| crystal | symmetry | case | method | remark | result | observed |
|---|---|---|---|---|---|---|
| Ni2As | P4/nmm | - | r2SCAN+rVV10 | - | V/N 12.2 Å³/atom | - |
| Ti3Pd5 intermetallic | P4/mmm, #123 | - | HISS | - | density of states within about 0.2 eV of the Fermi energy 0.382 states/eV per atom | - |
| In2Al2PSb3 | Pmm2, #25 | - | MS1 | - | orientationally averaged effective hole mass (harmonic average) 0.320 m_e | - |
| wurtzite InSb | P63mc | -1.5% biaxial strain in the (0001) plane | HSE06 | - | calculated minimum direct energy gap 0.398 eV; strain energy 5.058 meV per atom; half-trace of the in-plane stress tensor (compression negative) -1.575 GPa | unstrained InSb (zincblende, F-43m): band gap 0.18 eV (298 K) |
| Ti2Pt2Cu2InAl | P-4m2, #115 | - | PBEsol | - | density of states within about 0.2 eV of the Fermi energy 0.433 states/eV per atom; Voigt–Reuss–Hill shear modulus 42.74 GPa; VRH Young's modulus 118.3 GPa; elastic constant C11 266.9 GPa; elastic constant C12 78.57 GPa; elastic constant C13 163.6 GPa | - |
| LaPd2Ga intermetallic | P63/mmc, #194 | - | MACE-MPA-0 (machine-learned potential) | - | bulk modulus B 73 GPa | - |
| Rb2AuCuSe2 (rubidium gold copper selenide) | C2/m, #12 | -1% uniaxial strain parallel to [001] | r2SCAN | - | εs 7.4 | - |
| CoAl2 | P-62m | - | PET-OMat-S (machine-learned potential) | - | bulk modulus B 136 GPa | - |
| NaGeCl3 | R3c | - | r2SCAN | - | average ε∞ 2.712; directionally averaged long-wavelength refractive index 1.647; refractive index difference ne − no -0.030 | - |
| copper aluminum disulfide | P-4m2, #115 | external pressure of 6 GPa | sX-LDA | - | calculated VBM–CBM gap 2.86 eV | CuAlS2 (chalcopyrite, I-42d) at ambient pressure: band gap 3.5 eV (298 K) |
| BaCaGeBi | Pmmm | - | r2SCAN+SOC | - | V/N 31.8 Å³/atom | - |
| Na2ZnSiS2Se2 | Fmm2, #42 | under biaxial strain of -1.2% in the (010) plane | LDA | - | calculated minimum direct energy gap 1.338 eV | - |
| Mg2Zn3Al intermetallic | R-3m, #166 | under biaxial strain of -0.8% in the (0001) plane | r2SCAN | - | lowest zone-centre optic mode frequency (negative when imaginary) 78.71 cm⁻¹ | - |
| Cs2MoOF5 | I4mm, #107 | under biaxial strain of -3.6% in the (001) plane | r2SCAN | - | lowest zone-centre optic mode frequency (negative when imaginary) 58.79 cm⁻¹ | - |
| YNi2 intermetallic | Fd-3m, #227 | - | BLYP | - | V/N 16.2 Å³/atom | volume 15.04 Å³/atom (diffraction) |
| PdB4 (palladium boride) | R-3m, #166 | - | optB88-vdW | - | calculated VBM–CBM gap 0.00 eV | - |
| Cu2HgSnSTe2Se | Cm, #8 | - | r2SCAN | - | V/N 26.5 Å³/atom | - |
| scandium arsenate | Cmmm, #65 | - | MACE-MPA-0 (machine-learned potential) | - | Voigt–Reuss–Hill shear modulus 92.81 GPa; VRH Young's modulus 235.3 GPa; Poisson's ratio (Hill) 0.268; vL (polycrystal) 7.962 km s⁻¹; transverse elastic wave velocity in the polycrystal 4.483 km s⁻¹; θD^el 667.3 K | - |
| NiCu2In intermetallic | P4/mmm, #123 | lattice parameters set to NiCu2Al values | r2SCAN | - | average nearest-neighbor distance 2.503 Å; average In-site bond length (12 nearest neighbors) 2.544 Å | - |
| calcium metaniobate | C2/m, #12 | under biaxial strain of -0.5% in the (001) plane | PBEsol | - | strain energy 0.459 meV per atom; half-trace of the in-plane stress tensor (compression negative) -1.073 GPa | - |
| Sc2SnSe | R-3m | - | PET-OMat-S (machine-learned potential) | without LO-TO splitting | highest optical phonon frequency at Γ 262 cm⁻¹ | - |
| CsTiO6Cl | P312, #149 | - | PBEsol | - | bulk modulus B 62 GPa | - |
| Cr2Mn3Al intermetallic | P4/mmm, #123 | under biaxial strain of +3% in the (001) plane | LDA | - | V/N 11.2 Å³/atom | - |
| Zn2CdHgSe4 (zinc cadmium mercury selenide) | I-42m, #121 | - | PET-OMat-S (machine-learned potential) | - | Voigt–Reuss–Hill shear modulus 20.17 GPa; VRH Young's modulus 53.20 GPa; elastic constant C11 64.55 GPa; elastic constant C12 40.34 GPa; elastic constant C13 40.83 GPa; elastic constant C33 67.19 GPa | - |